Simulation summary

[PBEsol] PuGe3 (Pm-3m, cubic) (remark: not the ground state): magnetic moment = 1.2 Bohr magnetons per atom
[r2SCAN] Ba2ScFeO6 (P4/mmm, tetragonal), spins parallel: magnetic moment = 0.3 Bohr magnetons per atom
[HSE06] UFe4Si4 (I4/m, tetragonal), +1.2% biaxial strain in the (001) plane (remark: not the ground state): magnetic moment = 0.2 Bohr magnetons per atom
[optPBE-vdW] TiMnSe4 (C2/m, monoclinic): magnetic moment = 0.5 Bohr magnetons per atom
[r2SCAN] MnRh2SeO8 (P2/m, monoclinic): magnetic moment = 0.3 Bohr magnetons per atom
[LDA] Mn5B6 (Cmmm, orthorhombic), spins ferromagnetic (remark: doubtful: the result may owe much to the strain of another method's geometry): magnetic moment = 0.7 Bohr magnetons per atom
[PBEsol] Nb3Co4Ag (P3m1, trigonal): magnetic moment = 0.6 Bohr magnetons per atom
[WC] TlNiAlF6 (P312), +2.4% biaxial strain in the (0001) plane: magnetic moment = 0.2 Bohr magnetons per atom
[PBEsol] Ce2Zn17 (R-3m, rhombohedral): magnetic moment = 0.1 Bohr magnetons per atom
[r2SCAN] ordered Cs0.5Rb1.5MnSb2 (Amm2, orthorhombic): magnetic moment = 0.8 Bohr magnetons per atom
[r2SCAN] MnCoB2 (Pmc21): magnetic moment = 0.5 Bohr magnetons per atom [expt.: Co0.5Mn0.5B (alloy, Pnma): saturation moment per atom = 0.4245 μB (VSM)]
[PBEsol] NpPt2Ge2 (I4/mmm, tetragonal) (remark: not the ground state): magnetic moment = 0.8 Bohr magnetons per atom
[LDA] FePdSb (P4/nmm, tetragonal), spins 90° spiral: magnetic moment = 0.0 Bohr magnetons per atom
[HSE06] RhCo4Ga5 (P4/mmm, tetragonal): magnetic moment = 0.3 Bohr magnetons per atom
[HSE06] Ra2LaOsO6 (Fm-3m, cubic), +3% biaxial strain in the (001) plane: magnetic moment = 0.3 Bohr magnetons per atom
[LAK] MnPt15 (Pm-3m, cubic): magnetic moment = 0.2 Bohr magnetons per atom